Compound; Symmetry; Case; Method; Remark; Result; experiment
ordered Hf0.75Ti0.25C; Pmmm, no. 47; -2% biaxial strain in the (001) plane; DFT (PBEsol); -; "density of states within about 0.2 eV of the Fermi level 0.144 states/eV per atom; energy relative to the unstrained cell 17.26 meV/atom; mean in-plane stress, positive in tension -12.06 GPa"; -
ordered CdS0.5Se0.5; R3m, no. 160; +1% biaxial strain in the (0001) plane; vdW-DF; -; volume 30.1 Å³/atom; -
RuHfSr3O7; I4mm, no. 107; +1.6% biaxial strain in the (001) plane; DFT (PBE); doubtful; net moment 0.18 μB/atom; -
Al3Ni2Y; P6/mmm, no. 191; -; DFT (PBEsol); -; volume 15.5 Å³/atom; -
Sr2CuTeO6 (strontium copper tellurate); I4/m, no. 87; -; DFT (PBEsol); -; volume 12.5 Å³/atom; volume 12.49 Å³/atom (diffraction)
ordered Ga0.75Al0.25N; Pm, no. 6; -1.5% biaxial strain in the (001) plane; PET-OMAD-S (machine-learned potential); -; "energy relative to the unstrained cell 5.942 meV/atom; mean in-plane stress, positive in tension -5.753 GPa"; -
ordered Hg0.25Zn0.75Se0.5Te0.5; P3m1, no. 156; +3% biaxial strain in the (0001) plane; PET-OMAD-S (machine-learned potential); -; volume 27.7 Å³/atom; -
AlGa2ScO6; R3, no. 146; +2.4% uniaxial strain along [0001]; PET-OMAD-S (machine-learned potential); -; "energy relative to the unstrained cell 4.594 meV/atom; uniaxial stress, positive in tension 6.160 GPa"; -